DFT results

formula & space group & system & functional & remark & result & experiment \\
\hline
Sn3Si3N8 & Pm & - & HSE06 & - & computed lowest direct bandgap 3.054 eV & - \\
beta-oxygen & - & at p = 1 GPa & rev-vdW-DF2 & - & max. atomic spin moment m$_s$ 0.813 μ_B & - \\
hexagonal ScAuSn & P$\bar{6}$2m, hexagonal & - & r2SCAN & - & V/N 21.1 Å3/atom & ScAuSn (F-43m): volume = 22.04 Å³/atom (diffraction) \\
tetragonal Zr$_5$Ti$_3$Co$_2$Ag$_6$ & I4mm, tetragonal & - & PBEsol & - & electronic density of states near the Fermi level (within about 0.4 eV) 1.090 states/eV per atom; spin polarisation in the vicinity of the Fermi level 3.47 %; max. atomic spin moment m$_s$ 0.641 μ_B & - \\
CaGeTe2 & P4/mmm & - & r2SCAN & - & single-crystal elastic constant C33 103.0 GPa; single-crystal elastic constant C44 17.25 GPa; ν$_{VRH}$ 0.236; longitudinal wave speed c$_L$ in a polycrystal 4.034 km/s; speed of sound (shear waves, polycrystal) 2.372 km/s; Θ$_D$ (elastic) 251.9 K & - \\
monoclinic tantalum diarsenide & C2/m, monoclinic & - & rSCAN & doubtful: it includes the strain energy of another functional's geometry & ΔH$_f$ -0.55 eV atom⁻¹ & - \\
ScAgS2 & P3m1 & - & PBEsol & - & single-crystal elastic constant C13 64.84 GPa; single-crystal elastic constant C33 126.0 GPa; single-crystal elastic constant C44 13.85 GPa; ν$_{VRH}$ 0.376; longitudinal wave speed c$_L$ in a polycrystal 4.924 km/s; speed of sound (shear waves, polycrystal) 2.196 km/s & - \\
AlB5N6 & P3m1 & at 9 GPa & PBE0@PBE & - & computed lowest direct bandgap 6.758 eV & - \\
tetragonal Cr$_2$Ru$_3$Sn & P4/mmm, tetragonal & - & PBEsol & - & ΔH$_f$ 0.15 eV atom⁻¹ & - \\
C13H9NSe & P212121 & - & MACE-MPA-0+D3(BJ) (machine-learned potential) & doubtful: it relaxed to a cell whose proportions differ from the given one's by over 8%; without LO-TO splitting & ω$_{max}$(Γ) 3171 cm^-1 & - \\
monoclinic BeZnTe$_2$ & Pm, monoclinic & Pm-ordered, unlike-pair fraction 58% & PBEsol & - & theoretical density 5.521 g/cc; mean NN distance 2.474 angstrom; unit-cell edge length a 6.777 angstrom; b lattice parameter 8.225 angstrom; unit-cell parameter c 7.114 angstrom; lattice angle β of the conventional cell 90.00 ° & - \\
tetragonal FeCo$_2$Sn & P4/mmm, tetragonal & under biaxial strain of -1.6% in the (001) plane & optPBE-vdW & - & total magnetic moment per atom 1.29 μB/atom & FeCo2Sn (Fm-3m): saturation moment per atom = 1.295 μB (film, 5 K, magnetometry) \\
hexagonal La$_{12}$PdAuIn$_4$ & P$\bar{6}$2m, hexagonal & under biaxial strain of -2.25% in the (0001) plane & BLYP & - & computed band gap 0.00 eV & - \\
tetragonal FeRh$_2$Al$_3$ & P4/mmm, tetragonal & strained +3.6% in shear between [100] and [001] & r2SCAN & - & computed band gap 0.00 eV & - \\
InAlAs2 & P3m1 & - & r2SCAN0+SOC & - & computed band gap 1.93 eV & - \\
monoclinic Fe$_3$Co$_2$Ni$_7$ & C2, monoclinic & +2% biaxial strain parallel to (001), zero out-of-plane strain & HSE06 & - & electronic density of states near the Fermi level (within about 0.4 eV) 0.222 states/eV per atom; spin polarisation in the vicinity of the Fermi level -0.03 %; max. atomic spin moment m$_s$ 3.402 μ_B & - \\
monoclinic Rb$_2$ScSbSe$_4$ & P2/m, monoclinic & - & SevenNet-0 (machine-learned potential) & - & V/N 30.3 Å3/atom & - \\
orthorhombic ordered VSi$_{0.5}$Ge$_{0.5}$ & Pmmm, orthorhombic & - & rev-vdW-DF2 & - & computed band gap 0.00 eV & - \\
monoclinic potassium tetratitanate & C2/m, monoclinic & - & r2SCAN & - & effective mass of electrons 2.53 m_0 & - \\
Hf2VIn & P4/mmm & - & HSE06 & - & electronic density of states near the Fermi level (within about 0.2 eV) 0.568 states/eV per atom; mean Fermi speed 5.254 10⁵ m/s & - \\
tetragonal Ba$_2$TlSbO$_6$ & P4/mmm, tetragonal & P4/mmm-ordered, unlike-pair fraction 67% & PBEsol & - & V/N 14.9 Å3/atom & - \\
monoclinic ordered Sn$_{0.5}$Ge$_{0.5}$Pb$_2$ & Cm, monoclinic & at p = 4 GPa & r2SCAN+D3(BJ) & - & electronic density of states near the Fermi level (within about 0.2 eV) 0.160 states/eV per atom & - \\
monoclinic NaGaBi & C2/m, monoclinic & - & PET-OMat-S (machine-learned potential) & - & V/N 30.0 Å3/atom & - \\
rhombohedral Sc$_2$InSe & R3m, rhombohedral & - & HSE06 & - & electronic density of states near the Fermi level (within about 0.2 eV) 0.457 states/eV per atom; mean Fermi speed 4.509 10⁵ m/s & - \\
rhombohedral CrRuIrGa & R3m, rhombohedral & -2% uniaxial strain parallel to [1$\bar{1}$00] & PBEsol & - & strain energy 6.177 meV/atom; uniaxial stress (tension positive) -7.500 GPa & - \\
Mg2LaTaO6 & R-3 & at 10 GPa & r2SCAN & - & V/N 12.2 Å3/atom & - \\
triclinic C$_{34}$H$_{20}$F$_4$O$_2$ & P$\bar{1}$, triclinic & at p = 1.5 GPa & HSE06+D3(BJ) & - & lowest optical phonon frequency at Γ (imaginary shown as negative) 60.50 cm^-1 & - \\
orthorhombic InNbF$_8$ & Amm2, orthorhombic & - & PET-MAD-S 1.6+D3(BJ) (machine-learned potential) & - & VRH shear modulus G 31.59 GPa; VRH Young's modulus 77.21 GPa; ν$_{VRH}$ 0.222; longitudinal wave speed c$_L$ in a polycrystal 4.270 km/s; speed of sound (shear waves, polycrystal) 2.552 km/s; Θ$_D$ (elastic) 364.1 K & - \\
orthorhombic Cu$_2$CoO$_3$ & Pmmn, orthorhombic & - & SCAN & doubtful & total magnetic moment per atom 0.21 μB/atom & - \\
tetragonal TaCoRh$_6$ & P4/mmm, tetragonal & - & mBEEF & - & electronic density of states near the Fermi level (within about 0.2 eV) 0.854 states/eV per atom; spin polarisation in the vicinity of the Fermi level -26.89 %; max. atomic spin moment m$_s$ 2.273 μ_B & - \\
tetragonal VFe$_5$Cu$_2$ & I4/mmm, tetragonal & - & PBEsol & doubtful & total magnetic moment per atom 1.29 μB/atom & - \\
rhombohedral sodium bismuth sulfide & R3m, rhombohedral & - & DD-RSH-CAM & - & computed lowest direct bandgap 2.361 eV & NaBiS2 (alloy, Fm-3m): band gap = 1.4 eV (nanostructure, optical absorption) \\